{"compound": "Be3Zn3TeSe5", "space_group": "Cm", "method": "DFT (r2SCAN)", "calculated band gap Eg [eV]": 2.5}
{"compound": "Al4CoMn5Fe2", "space_group": "I4mm, #107", "method": "MACE-MPA-0 (machine-learned potential)", "vt (polycrystal) [km/s]": 3.412, "θD^el [K]": 490.8}
{"compound": "ZnCd2SeTe2", "space_group": "I-4m2, #119", "method": "DFT (PBEsol)", "remark": "without LO-TO splitting", "highest phonon wavenumber at q = 0 (without LO–TO splitting) [cm-1]": 186}
{"compound": "PbCdCu2STe3", "space_group": "Cm, #8", "method": "DFT (r2SCAN)", "density [g/cc]": 6.241, "mean nearest-neighbor separation [Å]": 2.484, "unit cell dimension a [Å]": 8.689, "cell parameter along the b axis [Å]": 8.656, "length of lattice vector c [Å]": 7.476, "lattice angle β of the conventional cell [degrees]": 125.4}
{"compound": "Fe2La", "space_group": "Fd-3m, #227", "method": "PBEsol+DMFT", "maximum long-time d-shell magnetic moment in the paramagnetic phase [Bohr magnetons]": 1.440, "max. d-shell μ_inst [Bohr magnetons]": 2.210, "m*/m_band": 3.055}
{"compound": "AgCuF6", "space_group": "R-3", "system": "+1.2% biaxial strain in the (11-20) plane", "method": "DFT (r2SCAN)", "magnetization M [μ_B/atom]": 0.0}
{"compound": "Mg2CdZn3Te6", "space_group": "P3m1", "method": "DFT (PBEsol)", "electron band mass [m0]": 0.11}
{"compound": "SnBaNa2O4", "space_group": "I-42m, #121", "method": "r2SCAN+D3(BJ)", "average electronic part of the relative permittivity": 3.284, "n_avg (long-wavelength limit, mean over directions)": 1.812, "extraordinary minus ordinary refractive index": 0.017}
{"compound": "SnSi3", "space_group": "P-6m2, #187", "system": "+0.5% axial strain in the [0001] direction", "method": "DFT (r2SCAN)", "V/N [A^3/atom]": 24}
{"compound": "HfZn5", "space_group": "Cmmm", "method": "DFT (r2SCAN)", "formation energy from the elements [eV atom⁻¹]": -0.1}
{"compound": "AgSr2As", "space_group": "Fm-3m, #225", "method": "HLE16", "extraordinary minus ordinary refractive index": 0.000}
{"compound": "RuLaBa2O6", "space_group": "R-3, #148", "expt.": "RuLaBa2O6 (P-1): ordered moment 1.96 μB (powder, for Ru, neutron diffraction)", "method": "DFT (PBEsol)", "remark": "not the ground state", "largest on-site spin moment [Bohr magnetons]": 1.666}